Calculated properties

Within rVV10, Sn3SSe2Te3 in P3m1 (same cell size and shape as Pt3SSe2Te3) is found to have a lowest Γ-point phonon frequency excluding acoustic modes (imaginary reported as negative) of 36.33 cm^-1.

Ge4SnC3 in P3m1 was studied in PBEsol, where its lowest Γ-point phonon frequency excluding acoustic modes (imaginary reported as negative) equals 54.67 cm^-1.

In2GaAlO6 in P-6m2 (at 5 GPa) was studied in r2SCAN, where its lowest Γ-point phonon frequency excluding acoustic modes (imaginary reported as negative) equals 92.62 cm^-1, its isotropic average of the lattice thermal conductivity tensor at 300 K equals 29.24 W/(m·K), its κ_ph(300 K) perpendicular to the c axis equals 30.96 W/(m·K), its c-axis component of the lattice thermal conductivity tensor at 300 K equals 25.79 W/(m·K) and its mean κ_lat of the monoisotopic crystal at T = 300 K equals 29.36 W/(m·K).

stannite copper cadmium germanium selenide (-3.6% biaxial strain in (001), no Poisson relaxation) was studied in r2SCAN, where its lowest Γ-point phonon frequency excluding acoustic modes (imaginary reported as negative) equals 34.61 cm^-1.

Within PET-OMat-S (machine-learned potential), Rh3Sb in I4/mmm is found to have a lowest Γ-point phonon frequency excluding acoustic modes (imaginary reported as negative) of 114.8 cm^-1.

Within r2SCAN, Pd2PtSn in P4/mmm (-4.5% biaxial strain in (001), no Poisson relaxation) is found to have a lowest Γ-point phonon frequency excluding acoustic modes (imaginary reported as negative) of 110.5 cm^-1.

Within r²SCAN+D3(BJ), CO2 in R-3c (at 2 GPa) is found to have a lowest Γ-point phonon frequency excluding acoustic modes (imaginary reported as negative) of 43.17 cm^-1.

MgAgBi in P4/nmm was studied in PBEsol, where its lowest Γ-point phonon frequency excluding acoustic modes (imaginary reported as negative) equals 37.34 cm^-1.

Rb6Au4BrCl in I4/mmm was studied in r2SCAN, where its lowest Γ-point phonon frequency excluding acoustic modes (imaginary reported as negative) equals 20.04 cm^-1, its mean electronic dielectric constant ε_∞ equals 4.275 and its orientationally averaged refractive index in the long-wavelength limit equals 2.068.

Within optB88-vdW, ZrAgAl2 in P4/mmm is found to have a lowest Γ-point phonon frequency excluding acoustic modes (imaginary reported as negative) of 100.2 cm^-1.

Ag3Cd in Pm-3m was studied in PBEsol, where its lowest Γ-point phonon frequency excluding acoustic modes (imaginary reported as negative) equals 106.9 cm^-1.

Within r²SCAN+D4, zinc indium selenide in P-42m is found to have a lowest Γ-point phonon frequency excluding acoustic modes (imaginary reported as negative) of 55.04 cm^-1, a mean electronic dielectric constant ε_∞ of 6.854 and an orientationally averaged refractive index in the long-wavelength limit of 2.618. As measured, ZnIn2Se4 (I-4) has an electronic permittivity of 6.84 (film, nanostructure, transmittance and reflectance).

Within r2SCAN, Zn2Hg2SeTe3 in P3m1 is found to have a lowest Γ-point phonon frequency excluding acoustic modes (imaginary reported as negative) of 19.17 cm^-1.

ordered Ge0.25Si0.75 in P-6m2 (same cell size and shape as SnSi3) was studied in PET-MAD-S 1.6 (machine-learned potential), where its lowest Γ-point phonon frequency excluding acoustic modes (imaginary reported as negative) equals 75.06 cm^-1.

Within PBEsol, Cs2AuAs in Cmcm (at 2 GPa) is found to have a lowest Γ-point phonon frequency excluding acoustic modes (imaginary reported as negative) of 41.78 cm^-1.

Within HSE06, Pd4Mg3Al in I4/mmm is found to have a lowest Γ-point phonon frequency excluding acoustic modes (imaginary reported as negative) of 96.46 cm^-1.

Within r2SCAN, ordered Ba5Mg0.5Cd0.5 in I4/mmm is found to have a lowest Γ-point phonon frequency excluding acoustic modes (imaginary reported as negative) of 22.53 cm^-1.

Within MACE-MPA-0 (machine-learned potential), Na3Pd in I4/mmm is found to have a lowest Γ-point phonon frequency excluding acoustic modes (imaginary reported as negative) of 72.59 cm^-1.

Within PBEsol, Ti5VC3 in P31m is found to have a lowest Γ-point phonon frequency excluding acoustic modes (imaginary reported as negative) of 210.7 cm^-1.

Within PET-OMat-S (machine-learned potential), TaWMo2P4 in Amm2 is found to have a lowest Γ-point phonon frequency excluding acoustic modes (imaginary reported as negative) of 103.0 cm^-1.

Mg2Cd2SSe3 in P3m1 was studied in PET-OMat-S+D3(BJ) (machine-learned potential), where its lowest Γ-point phonon frequency excluding acoustic modes (imaginary reported as negative) equals 29.14 cm^-1.

Within PBEsol, LuSc3O6 in R-3 is found to have a lowest Γ-point phonon frequency excluding acoustic modes (imaginary reported as negative) of 116.4 cm^-1, a mean electronic dielectric constant ε_∞ of 4.469, an isotropic average of the lattice thermal conductivity tensor at 300 K of 7.905 W/(m·K), a κ_ph(300 K) perpendicular to the c axis of 8.865 W/(m·K), a c-axis component of the lattice thermal conductivity tensor at 300 K of 5.986 W/(m·K) and a mean κ_lat of the monoisotopic crystal at T = 300 K of 7.907 W/(m·K).

Within PBEsol, Hf2Ta2CN3 in P3m1 is found to have a lowest Γ-point phonon frequency excluding acoustic modes (imaginary reported as negative) of 84.14 cm^-1, a phonon resistivity ρ_ph perpendicular to c at T = 300 K of 94.60 μΩ-cm, a c-axis electron-phonon resistivity at 300 K of 19.71 μΩ-cm, an electron-phonon mass enhancement parameter λ of 0.619 and an electronic MFP λ_e (T = 300 K) of 3.734 nm.

Within PET-OMat-S (machine-learned potential), Hf2TaWC4 in Cmmm is found to have a lowest Γ-point phonon frequency excluding acoustic modes (imaginary reported as negative) of 51.30 cm^-1.